At the r²SCAN level, FrBa2F5 [I4/mmm] (on the lattice of FrPb2F5) (remark: without LO-TO splitting) shows an ω_max(Γ) of 373 cm^-1.
At the DD-RSH-CAM level, hexagonal NaBrF2 [P63/mmc] (under an applied pressure of 12 GPa) shows a theoretical minimum direct band gap of 4.772 eV.
At the r²SCAN level, cubic Hg3Te2I2 [I213] shows a formation energy from the elements of -0.38 eV per atom.
At the DFT-LDA level, skippenite (Bi2Se2Te) [R-3m] (-1.5% biaxial strain in the (0001) plane) shows a V/N of 28.6 Å³ per atom. In experiments on unstrained Bi2Se2Te (R-3m), the volume is 29.43 Å³/atom (diffraction).
At the OFR2 level, fct PtFe (under an applied pressure of 3 GPa) shows an electronic density of states near the Fermi level (within about 0.2 eV) of 0.599 states/eV per atom, an average band velocity magnitude at EF of 5.504 10⁵ m/s, a DOS spin polarization near EF of -37.93 % and a largest atomic spin magnetic moment of 2.939 μB. In the lab, PtFe (P4/mmm) shows an ordered moment of 2.8 μB (for Fe, by neutron diffraction, on a bulk sample).
According to GGA-PBEsol, monoclinic Mg2SnRb2Te4 [C2/m] has a lowest zone-center optical phonon frequency (negative if imaginary) of 39.71 cm^-1, an average ε∞ of 7.222 and a static refractive index n(0) averaged over directions of 2.687.
At the HSE level, hexagonal ScFrSe2 [P63/mmc] shows a V/N of 29.9 Å³ per atom.
According to SevenNet-0 (machine-learned potential), LiCo2IO6 [R3] (remark: doubtful: it relaxed to a cell whose proportions differ from the given one's by over 8%) has a lowest zone-center optical phonon frequency (negative if imaginary) of 114.9 cm^-1.